Simulation summary

Task: estimate the vdW-DF-cx result for Mn2FeNi9 (space group Cmmm).
Answer: electronic DOS in a window of about ±0.4 eV centered on the Fermi energy 0.904 states/eV per atom, spin polarization near the Fermi level -6.16 % and largest atomic spin magnetic moment 3.158 Bohr magnetons

Q: What does PET-OMat-S (machine-learned potential) give for Mn3PtAu2Sb3 (space group P3m1)?
A: The VRH shear modulus G is 18.08 GPa, the E_VRH is 50.74 GPa, the elastic stiffness coefficient c11 is 118.1 GPa, the elastic stiffness coefficient c12 is 74.70 GPa, the elastic stiffness coefficient c13 is 69.62 GPa and the elastic stiffness coefficient c33 is 124.4 GPa.

Task: estimate the MACE-MPA-0 (machine-learned potential) result for face-centered cubic cobalt metal ((110) in-plane biaxial strain of +1%).
Answer: volume per atom 11 Å^3/atom
In experiments on unstrained Co (Fm-3m), the volume is 11.13 Å³/atom (291 K, diffraction).

Task: estimate the PBEsol result for a two-dimensional structure of NbSn2STe4Se.
Answer: WF 4.8 eV